{"formula": "BaCdHf2Se6", "sg": "P-31m", "xc": "HSE", "theoretical band gap [eV]": 2.04}
{"formula": "ScFe2", "sg": "Imma", "xc": "r²SCAN", "largest atomic moment [μB]": 2.66, "magnetisation [T]": 1.09, "size of the spin polarisation at Fermi level [%]": 23, "lead of parallel spins over the best other order [meV per magnetic atom]": 33, "experiment": "ScFe2 (P63/mmc): saturation moment per atom = 0.7733 μB (powder, 4 K, magnetometry)"}
{"formula": "BiLaOSe2", "sg": "R-3m, No. 166", "xc": "HSE06+D3", "volume [Å³ per atom]": 23.6}
{"formula": "SnNaSb", "sg": "P63mc, No. 186", "xc": "HSE", "theoretical band gap [eV]": 0.21}
{"formula": "NaCu2SbS4", "sg": "I-42m", "xc": "HSE", "magnetic moment [μB per atom]": 0.00}
{"formula": "BeLiN", "sg": "Pnma, No. 62", "xc": "r2SCAN+rVV10", "theoretical band gap [eV]": 3.26}
{"formula": "CoMn3Ge", "sg": "P213, No. 198", "xc": "r²SCAN", "largest atomic moment [μB]": 3.63, "magnetisation [T]": 0.00, "size of the spin polarisation at Fermi level [%]": 0.0, "lead of parallel spins over the best other order [meV per magnetic atom]": -6}
{"formula": "MoAgF8", "sg": "I-4m2, No. 119", "xc": "r2SCAN+U", "theoretical band gap [eV]": 1.07}
{"formula": "Y2Li3As2P", "sg": "R-3m, No. 166", "xc": "r2SCAN+rVV10", "formation energy [eV per atom]": -1.33}
{"formula": "LaTcO2N", "sg": "Pmc21", "xc": "r²SCAN", "formation energy [eV per atom]": -2.10}
{"formula": "KP4N7", "sg": "Pnma", "xc": "evGW0", "theoretical band gap [eV]": 6.51}
{"formula": "Au2Li7As3", "sg": "P3m1, No. 156", "case": "no spin", "xc": "r²SCAN", "volume [Å³ per atom]": 15.0}
{"formula": "(C2HN3Cl2)(Cl2)", "sg": "P-1, No. 2", "xc": "r2SCAN+D4", "magnetic moment [μB per atom]": 0.00}
{"formula": "InErBa2Se3S2", "sg": "Cmc21, No. 36", "xc": "GGA-PBE", "remark": "4f levels left out", "theoretical least direct gap [eV]": 1.45}
{"formula": "Ni4CoTh", "sg": "Cmmm, No. 65", "xc": "r²SCAN", "density [g/cm³]": 10.51, "energy above competing phases [meV/atom]": 18, "cohesive energy [eV/atom]": 5.17, "states at Fermi level [per eV per atom]": 0.64}
{"formula": "GaMnKAs2", "sg": "I-4m2, No. 119", "xc": "r2SCAN linear response, Monte Carlo", "Néel temperature by linear response [K]": 356}